rock-salt SnAs (space group Fm-3m) / DFT-PBE / DOS within ~0.2 eV of EF 0.337 states/eV per atom / ⟨vF⟩ 14.24 10⁵ m/s
HfZrO4 (space group Pc), -0.5% biaxial strain in the (001) plane / DFT-PBE / mean atomic volume 11.4 A^3/atom
GaAlO3 (space group R-3) / PBEsol+D3(BJ) (remark: doubtful: it includes the strain energy of another functional's geometry) / enthalpy of formation -2.54 eV/atom
Zr3TiN4 (space group I4/mmm) / LAK (remark: doubtful: it includes the strain energy of another functional's geometry) / enthalpy of formation -1.78 eV/atom
Ga7CCl12 (space group R-3), at 2 GPa / SevenNet-0 (machine-learned potential) / mean atomic volume 22.6 A^3/atom
Li (space group Im-3m) / DFT-PBE / compression modulus 14 GPa; vs experiment: bulk modulus = 11.5 GPa (compressibility)
HfPtSi (space group F-43m), on the lattice of TiPtSi / DFT-PBEsol / frequency of the lowest Γ-point optical mode (negative values denote imaginary frequencies) 222.6 cm-1
AuCuGa2O4 (space group P-6m2), at 9 GPa / DFT (LDA) / calculated band gap 0.49 eV
KMnAs (space group P4/nmm) / DFT-PBEsol / largest local spin magnetic moment μ_spin 3.500 Bohr magnetons; vs experiment: ordered moment = 4.03 μB (powder, for Mn, 14 K, neutron diffraction)
TiSiC2 (space group P6_3mc), +3% biaxial strain in the (0001) plane / mBJ / electron band mass 0.48 m₀
InGaNb2S4Se4, 2D slab / DFT-PBE (remark: doubtful) / E_vac − E_CBM 5.29 eV
w-AlN, -1% biaxial strain in the (10-10) plane / DFT-PBEsol / calculated minimum direct energy gap 4.049 eV; vs experiment: unstrained AlN (hexagonal, P63mc): band gap = 6.28 eV (0 K)
BaSrSb4O12 (space group P2/m) / vdW-DF2 / calculated band gap 2.85 eV
TiMoN2 (space group P-6m2) / optB88-vdW / mean atomic volume 11.5 A^3/atom
W3MoO12 (space group I4mm) / MS2 (remark: doubtful) / hole effective mass (harmonic mean over directions) 1.645 m₀
CuAu-I ordered InGaAs2 (space group P-4m2), +0.75% biaxial strain in the (001) plane / PET-MAD-S 1.6 (machine-learned potential) / frequency of the lowest Γ-point optical mode (negative values denote imaginary frequencies) 67.36 cm-1
HfGeSi2O8 (space group Cmm2) / DFT-PBEsol / crystal density 6.443 g/cm3 / average nearest-neighbour interatomic distance 1.821 Å / cell length a 6.128 Å / unit cell dimension b 6.322 Å / cell length c 5.791 Å / mean bond length between the Hf site and its 6 nearest neighbours 2.028 Å
PdCoSi2 (space group P4/mmm) / DFT-r2SCAN / DOS within ~0.2 eV of EF 0.629 states/eV per atom / ⟨vF⟩ 4.406 10⁵ m/s
SnZrO3 (space group P4mm) / DFT-PBE / hole effective mass (harmonic mean over directions) 0.545 m₀
beta-TiBr3, +2.4% biaxial strain in the (0001) plane / PBE+D3(BJ) / out-of-plane strain ε⊥ for the (0001) orientation -0.288 %
rhombohedral BaTiO3, -1% biaxial strain in the (0001) plane / DFT-HSE06 / calculated minimum direct energy gap 4.378 eV; vs experiment: unstrained BaTiO3 (tetragonal, P4mm): smallest direct gap = 3.13 eV (single crystal, 298 K, from k^2 extrapolation, optical absorption edge)
Ce3In (space group Pm-3m) / DFT-PBEsol / mean atomic volume 25.9 A^3/atom
RuCo2NiSi8 (space group P4/mmm) / GFN1-xTB (tight binding) (remark: doubtful: it relaxed to a cell whose proportions differ from the given one's by over 8%) / mean atomic volume 14.7 A^3/atom
perovskite CsCaF3 / DFT-PBE (remark: doubtful) / hole effective mass (harmonic mean over directions) 3.725 m₀